Simulation summary

Ca4Zn4S5Se3 (space group P3m1) by r²SCANh → computed lowest direct bandgap 2.429 eV
wurtzite CdTe (space group P6₃mc), +1% [0001] uniaxial strain, lateral dimensions fixed by optB88-vdW (remark: without LO-TO splitting) → highest optical phonon frequency at Γ 136 cm^-1; vs experiment: unstrained CdTe (F-43m): highest zone-centre phonon 141 cm⁻¹ (Raman scattering)
CdNaO₄P (space group I-4), +3% biaxial strain parallel to (100) by HLE16 → computed lowest direct bandgap 5.075 eV
W2RuPt (space group Pmmm) by r²SCAN+rVV10 → density of states within about 0.2 eV of the Fermi energy 0.503 states/eV per atom, ⟨v_F⟩ 5.467 10⁵ m/s
Li₂O (space group Fm-3m), +1.6% biaxial strain parallel to (110) by r²SCAN-L (remark: doubtful: the result may have an error that comes from the set-up or the analysis) → mean in-plane stress σ_∥ (positive = tensile) 3.993 GPa
Cu₂MgSe₂SiTe₂ (space group C2) by HSE06 hybrid DFT → formation energy from the elements -0.54 eV per atom
As₂CsMg₄P (space group P4/mmm) by DFT-LDA → computed band-gap energy 1.11 eV
L12 AgPt₃ (space group Pm-3m) by DFT (PBEsol) (remark: doubtful) → density of states within about 0.2 eV of the Fermi energy 0.913 states/eV per atom
CoCu₂O₂S₂Sr₂ (space group I4/mmm) by optB88-vdW → magnetization M 0.21 μB/atom
O₄PtRu (space group Cmmm), at a pressure of 4 GPa by SevenNet-0 (machine-learned potential) (remark: without LO-TO splitting) → highest optical phonon frequency at Γ 674 cm^-1
MnNiO2 (space group Cmmm), at 12 GPa by r2SCAN meta-GGA → volume per atom 9.4 Å^3/atom
Ti3Ta3C4N2 (space group P4mm) by PET-OMAD-S (machine-learned potential) → shear modulus (VRH average) 161.5 GPa, Hill Young's modulus E_H 406.6 GPa, second-order elastic constant C11 484.3 GPa, second-order elastic constant C12 240.0 GPa, second-order elastic constant C13 117.6 GPa, second-order elastic constant C33 613.6 GPa